[DFT-LDA] alpha-RbN3 in I4/mcm (remark: doubtful: it includes the strain energy of another functional's geometry): formation energy = -0.40 eV/atom [experiment: formation enthalpy -0.42 kJ/mol (298 K)]
[SCAN+rVV10] SrClI in P4/nmm: formation energy = -2.56 eV/atom
[AM05] AlNbO4 in I4_1md: formation energy = -2.86 eV/atom
[r²SCAN+rVV10] TaRhNiCu in I-4m2: formation energy = -0.36 eV/atom
[OFR2] Zn3Hg3Se2S4 in Cm (remark: doubtful: it includes the strain energy of another functional's geometry): formation energy = -0.50 eV/atom
[DFT-LDA] Bi2O2Te in I4/mmm: formation energy = -1.16 eV/atom
[rSCAN] SrAl2C2 in P-3m1: formation energy = -0.26 eV/atom
[DFT (r2SCAN)] NiPt3Si8 in Pm-3m: formation energy = -0.39 eV/atom
[PET-OMAD-S (machine-learned potential)] CuAuCdSiTe4 in I-4: formation energy = -0.08 eV/atom
[DFT (r2SCAN)] BaAgC2 in P4/mmm: formation energy = 1.51 eV/atom
[WC] ZrN in P63/mmc: formation energy = -2.12 eV/atom [experiment: ZrN (Fm-3m): formation enthalpy -365.3 kJ/mol (298.15 K)]
[revTPSS] LiCuS in P-6m2: formation energy = -0.58 eV/atom
[DFT-LDA] NaYRuH6 in F-43m: formation energy = -0.66 eV/atom
[r²SCAN+rVV10] Zn2In in Pmmn (remark: doubtful: it includes the strain energy of another functional's geometry): formation energy = 0.14 eV/atom
[r²SCAN+rVV10] AgNi in Pm-3m: formation energy = 0.37 eV/atom
[DFT-LDA] La2N in P4/mmm: formation energy = -1.02 eV/atom
[vdW-DF-cx] Sc2IrAg in Fm-3m (remark: doubtful: it includes the strain energy of another functional's geometry): formation energy = -0.70 eV/atom
[DFT (PBEsol)] SrPbO3 in I4/mcm: formation energy = -1.76 eV/atom [experiment: SrPbO3 (Pnma): formation enthalpy -949.4 kJ/mol (powder, 298.15 K, isoperibol solution calorimetry in 6M HCl)]
[r²SCAN+D3(BJ)] In3BP4 in Pmm2 (remark: doubtful: it includes the strain energy of another functional's geometry): formation energy = -0.19 eV/atom
[optB88-vdW] ZrSbSe in Immm: formation energy = -0.96 eV/atom
[PET-OMat-S (machine-learned potential)] NbRu7 in Cmm2: formation energy = -0.05 eV/atom
[DFT (r2SCAN)] K2SnCd2Te4 in C2/m: formation energy = -0.75 eV/atom
[MS-PBEl] VIr2Ga in Fm-3m: formation energy = -0.42 eV/atom
[DFT (PBEsol)] Mg2CdHgS2Se2 in Pmm2: formation energy = -0.85 eV/atom
[DFT-LDA] AgHg2InS4 in I-42m: formation energy = -0.37 eV/atom
[DFT (r2SCAN)] Ca3SiS in Imma: formation energy = -1.16 eV/atom
[AM05] PbZn3SSe3 in Pmm2 (remark: doubtful: it includes the strain energy of another functional's geometry): formation energy = -0.51 eV/atom
[SCAN+rVV10] Mg2Bi3As in C2: formation energy = -0.13 eV/atom
[DFT (PBEsol)] SnGe2O6 in Ima2: formation energy = -1.54 eV/atom
[DFT (PBEsol)] Au5In in P-62m: formation energy = -0.10 eV/atom
[DFT (r2SCAN)] InSb2Se in P-1: formation energy = -0.28 eV/atom
[r²SCAN+SOC] NbZr2CN2 in I4mm: formation energy = -1.42 eV/atom